Calculated properties

SCAN+rVV10 predicts that cubic Ni4LuY3Sb4 (P-43m, No. 215) (remark: doubtful: it includes the strain energy of another functional's geometry) has an E_f of -1.0 eV atom⁻¹.
DFT-HSE06 predicts that Na2PbSe2O8 (R-3m) has a calculated lowest direct bandgap of 5.701 eV.
DFT-PBEsol gives tetragonal ordered Hg0.25Zn0.75S (P-4m2, No. 115) a calculated lowest direct bandgap of 1.097 eV.
BLYP gives tetragonal Ni4Mn3Co (P4/mmm, No. 123) (+2.4% strain applied along the [110] axis) (remark: not the ground state) a net spin moment of 1.0 μB/atom.
In experiments on unstrained Sc2Si2O7 (Fd-3m), a = 9.287 Å (powder, X-ray diffraction). In experiments on unstrained Sc2Si2O7 (pyrochlore, Fd-3m), the density is 4.28 g/cm³. DFT-r2SCAN gives pyrochlore scandium pyrosilicate (biaxially strained by -2% in the (111) plane) a unit-cell edge length a of 9.214 Å, a ρ of 4.387 g cm⁻³, an average nearest-neighbor distance ⟨dNN⟩ of 1.821 Å, a shortest O–neighbor distance in the first coordination shell of 1.744 Å, a first-shell O bond distance (max.) of 2.010 Å and a lattice strain perpendicular to the (111) planes of 1.619 %.
DFT-r2SCAN predicts that trigonal ordered Cd0.25Hg0.25Zn0.5Te (P3m1, No. 156) has a lowest zone-center optical phonon frequency (negative if imaginary) of 19.93 cm⁻¹.
MGGAC predicts that BeZn3S2Se2 (Amm2) has an electron band mass of 0.28 m0.
DFT (LDA) gives trigonal In3NAs2 (P3m1, No. 156) a lowest zone-center optical phonon frequency (negative if imaginary) of 35.09 cm⁻¹.